DFT results

DFT (PBEsol) gives Ga4BSb5 (space group Imm2) an elastic Debye temperature θ_D of 277.6 K.
DFT (PBEsol) gives HfTiInAl (space group P4mm) an elastic Debye temperature θ_D of 343.8 K.
r2SCAN meta-GGA gives Hf2ZrAlC4 (space group Pmmm) an elastic Debye temperature θ_D of 557.8 K.
r2SCAN meta-GGA predicts that post-perovskite CaRuO3 has an elastic Debye temperature θ_D of 599.1 K. When CaRuO3 (Cmcm) is measured, the Debye temperature is 607 K (polycrystal, calorimetric, low-temperature heat capacity).
DFT (PBEsol) predicts that FrK3Br4 (space group Cmmm) has an elastic Debye temperature θ_D of 138.2 K.
HSE06 hybrid DFT gives Sr2Cu2MgO2Se2 (space group I4/mmm) an elastic Debye temperature θ_D of 377.0 K.
DFT (PBEsol) gives NaAg4Cl5 (space group I4/mmm) an elastic Debye temperature θ_D of 168.1 K.
DFT-LDA predicts that KRbAg2O4 (space group Amm2) has an elastic Debye temperature θ_D of 233.3 K.
r2SCAN meta-GGA predicts that Ag2SbS3 (space group Imm2) has an elastic Debye temperature θ_D of 160.6 K.
PET-MAD-S 1.6 (machine-learned potential) gives Zr3Nb5Pd2 (space group Amm2) an elastic Debye temperature θ_D of 213.7 K.
DFT (PBEsol) predicts that VGeAs (space group I4mm) has an elastic Debye temperature θ_D of 502.4 K.
DFT (PBEsol) gives Be3Zn3S4Te2 (space group P3m1) an elastic Debye temperature θ_D of 371.8 K.
r2SCAN meta-GGA gives SnSi3O8 (space group P2/m) an elastic Debye temperature θ_D of 926.9 K.
r2SCAN meta-GGA predicts that CaPtAgGe2 (space group I-4m2) has an elastic Debye temperature θ_D of 234.5 K.
PET-OMat-S (machine-learned potential) predicts that PbSnSTe (space group P2/m) has an elastic Debye temperature θ_D of 189.7 K.
DFT (PBEsol) predicts that Co2GaAl (space group P4/mmm) has an elastic Debye temperature θ_D of 520.6 K.
DFT (PBEsol) gives MgNi2Ga (space group P4/mmm) an elastic Debye temperature θ_D of 376.3 K.
DFT (PBEsol) gives Sc4AlIn3O12 (space group P-1) an elastic Debye temperature θ_D of 512.1 K.
DFT (PBEsol) gives Cd5ZnSSe5 (space group R3) an elastic Debye temperature θ_D of 197.3 K.
DFT (PBEsol) predicts that PbBe3TeSSe2 (space group Cm) has an elastic Debye temperature θ_D of 250.2 K.
DFT (PBEsol) predicts that Sc2NbZn (space group P4/mmm) has an elastic Debye temperature θ_D of 353.5 K.
r2SCAN meta-GGA gives RhPt3 (space group Pmmm) an elastic Debye temperature θ_D of 283.8 K.
DFT (PBEsol) gives AgCu2In (space group Ama2) an elastic Debye temperature θ_D of 245.4 K.
DFT (PBEsol) predicts that CaPt3Al2 (space group P6/mmm) has an elastic Debye temperature θ_D of 349.7 K.
DFT (PBEsol) gives YBiO4 (space group C2/c) an elastic Debye temperature θ_D of 391.9 K.
DFT (PBEsol) gives In5PSb4 (space group Imm2) an elastic Debye temperature θ_D of 207.7 K.
r2SCAN meta-GGA predicts that BaSrAg2P2 (space group P-3m1) has an elastic Debye temperature θ_D of 294.2 K.
DFT (PBEsol) predicts that MoIr2Cu (space group I4/mmm) has an elastic Debye temperature θ_D of 390.1 K.
DFT (PBEsol) predicts that MgTiZn2 (space group Fm-3m) has an elastic Debye temperature θ_D of 414.6 K.
DFT (PBEsol) gives Zr2CAs (space group R3m) an elastic Debye temperature θ_D of 403.2 K.
MACE-MPA-0 (machine-learned potential) predicts that NaLiCoSnO4 (space group P2/m) has an elastic Debye temperature θ_D of 425.0 K.
HSE06 hybrid DFT gives BaAu2Ga (space group R-3m) an elastic Debye temperature θ_D of 160.6 K.